Computed values

Within r2SCAN+rVV10, a neutral Cl interstitial in β-titanium trichloride (space group No. 193) (24-atom cell) (remark: doubtful) is found to have a density of states within about 0.4 eV of the Fermi level of 0.212 states/eV per atom, a spin polarisation near the Fermi level of -10.34 % and a net spin moment of the cell of 0.841 μB.

Within LDA, a Nb-for-Ti substitution in cubic barium titanate (space group No. 221) (1 in 8) (remark: doubtful) is found to have a net spin moment of the cell of 0.001 μB and a largest spin moment on one atom of 0.000 μB.

The (11-20) surface of MnSb (space group P63/mmc) (6.0 Å film) was studied in GGA-PBEsol, where its work function equals 4.4 eV.

Within GGA-PBEsol, lead metagermanate (space group No. 12) is found to have a transverse speed of sound in a polycrystal of 1.542 km/s and an elastic Debye temperature of 216.5 K.

Within rev-vdW-DF2, a 2D form of carbon (space group No. 166) (5 layers) is found to have a work function of 4.4 eV. Experiment gives C (graphene, P63/mmc) a work function of 4.6 eV (monolayer).

Within PBE+D3(BJ), a Cu-for-Zn substitution in Al3GaZn2O8 (space group No. 166) (1 in 4) is found to have a net spin moment of the cell of 1 μB and a largest spin moment on one atom of 0.685 μB.

Within r²SCAN, the (11-20) AlTlPAs surface (space group No. 156) (8.2 Å film) is found to have an ionization energy of 5.3 eV.

WGeSi (space group I4mm) was studied in GGA-PBEsol, where its lattice constant a equals 3.256 Å and its lattice constant c equals 8.016 Å.

Within GGA-PBE, a neutral Fe-on-Al antisite in Fe2AlB2 (space group Cmmm) (25-atom cell) is found to have a largest shift of a host atom of 0.071 Å.

Within r²SCAN, ZrTiNbN3 (space group Imm2) is found to have a density of states within about 0.4 eV of the Fermi level of 0.393 states/eV per atom.

Cr3AlZn2S8 (space group No. 166) was studied in GGA-PBE, where its formation energy equals -0.8 eV/atom.

Within PBE+D3(BJ), P substituting for Se (site 1 of 2) in W3MoS4Se4 (space group P-6m2) (25% P) is found to have a lattice constant a of 3.202 Å, a lattice constant c of 24.52 Å, a mean distance from the doped site to its 3 nearest neighbours of 2.417 Å and a change in volume per atom of -1.999 %.

Ni2GeSi (space group P21/m) was studied in PET-OMat-S (machine-learned potential) (remark: without LO-TO splitting), where its highest zone-center phonon frequency equals 375 cm-1.

NbWTe4 (space group P-6m2) was studied in rev-vdW-DF2 (remark: doubtful), where its lattice constant c equals 13.90 Å.

A 2D form of tin dioxide (space group No. 186) (3 layers) was studied in r2SCAN+D3(BJ), where its cleavage energy equals 0.4 J/m2.

Within GGA-PBE, a Cr-for-Mn substitution in MnPbO4 (space group No. 65) (under -1.2% of biaxial strain in the (001) plane ({001} on the underlying tetragonal axes), 1 in 4) is found to have a lattice constant a of 6.611 Å, a lattice constant b of 6.736 Å, a lattice constant c of 3.199 Å, a mean distance from the doped site to its 6 nearest neighbours of 1.936 Å and a change in volume per atom of 0.260 %.